First-principles data

spinel Sn3N4 in Fd-3m | optB86b-vdW | K_0 167 GPa; vs experiment: bulk modulus = 158 GPa (powder, high-pressure X-ray diffraction in argon)
zinc-blende GaP in F-43m | r²SCAN | K_0 88 GPa; vs experiment: bulk modulus = 88.7 GPa (zincblende)
W5B21 in P63/m | GGA-PBEsol | K_0 295 GPa
silicon | PBE+D3 | K_0 92 GPa; vs experiment: bulk modulus = 97.83 GPa (single crystal, from single-crystal elastic constants)
elemental silver | revPBE | K_0 79 GPa; vs experiment: bulk modulus = 100 GPa (fcc)
C15 ZrCr2 in No. 227 | LDA | K_0 205 GPa; vs experiment: bulk modulus = 162 GPa (C15)
Y-124 in No. 65 | vdW-DF3-opt2 | K_0 118 GPa; vs experiment: bulk modulus = 106 GPa (Birch equation fit to low-pressure data, with B'=39, neutron diffraction under pressure)
CdSb-type zinc monoantimonide | BEEF-vdW | K_0 41 GPa; vs experiment: bulk modulus = 54.75 GPa (single crystal, 300 K, Hill average of ultrasonic elastic constants)